Simulation summary

tetragonal Al2 Mn1 Pd1(110) surface [#123], 4.0 Å slab by optB86b-vdW+SOC => net magnetic moment μ 0.76 μB per atom
tetragonal In1 Ir1 O4 [#109] by vdW-DF-cx => near-Fermi-level density of states (DOS, window half-width ≈ 0.4 eV) 0.546 states/eV per atom
tetragonal Mg1 S4 Sn1 Tl2 [#121], Sb replacing Sn (SbSn), substituted fraction x = 1/4 by r2SCAN => lattice constant a 7.906 Å, lattice parameter c 6.598 Å, average distance from the dopant site to its 4 nearest neighbors 2.506 Å, change in cell volume per atom 0.362 %
rhombohedral Au3 Bi1 Mg4 [#166], neutral interstitial C (C_i), 32-site supercell by PBEsol => near-Fermi-level density of states (DOS, window half-width ≈ 0.4 eV) 0.261 states/eV per atom
tetragonal S2 Sn1 [#122], Bi replacing Sn (BiSn), substituted fraction x = 1/10 by SCAN+rVV10 (remark: doubtful: it includes the strain energy of another functional's geometry) => substitutional energy 1.82 eV
orthorhombic Ba1 In1 Sb1 [#62] by PET-OMAD-S (machine-learned potential) => minimum optical phonon frequency ω_min at the Γ point (imaginary modes negative) 28.56 cm-1
monoclinic O6 Sn2 V1 [#12] by r2SCAN => V/N 11.8 Å³/atom
orthorhombic Ba1 Cu1 S3 Sc1 [#63], P replacing S (PS) (6-fold site), substituted fraction x = 1/18 by r2SCAN => substitutional energy 2.70 eV
orthorhombic C1 Ge2 Si2 [#44] by PBEsol => V/N 16.9 Å³/atom
cubic Au1 Cu4 Zr1 [#216] by r2SCAN => enthalpy of formation -0.29 eV atom⁻¹
rhombohedral Ag1 Cl6 Na2 Pb1 [#146], neutral Cl-site vacancy (VCl) (site 2 of 2), 30-atom supercell, referenced to the pure elements by r2SCAN => energy of formation 0.77 eV
perovskite KTaO3 by r2SCANh+SOC => calculated largest gap near E_F 3.267 eV, calculated E_LUMO − E_HOMO 3.267 eV [measured: band gap 3.5 eV (powder, diffuse reflectance)]
CaLa3In12 [P4/mmm], neutral La vacancy (site 1 of 2), 32-atom cell by SOGGA11 => near-Fermi-level density of states (DOS, window half-width ≈ 0.4 eV) 0.513 states/eV per atom
tetragonal Ca4 In1 Zn3 [#139], neutral antisite Ca on the In sublattice (CaIn), 32-atom supercell, referenced to the pure elements by LDA (remark: doubtful: it includes the strain energy of another functional's geometry) => energy of formation 1.46 eV
tetragonal ordered Sc0.625Al0.375N [#81] by HSE06 => lattice constant a 4.709 Å, lattice parameter c 9.228 Å
Sc3Pt2Au [P4/mmm], neutral Au-on-Pt antisite, 24-atom cell, from the pure elements by PET-OMat-S (machine-learned potential) => energy of formation 0.88 eV